rVV10 run on C8H14O4 (P1, No. 1), under 2 GPa pressure finished: V/N = 7 A^3/atom [experiment: C8H14O4 (P1) at ambient pressure: volume = 8.53 Å³/atom (296 K, diffraction)]
r2SCAN+rVV10 run on MnCo2B4 (Immm, No. 71) finished: V/N = 8 A^3/atom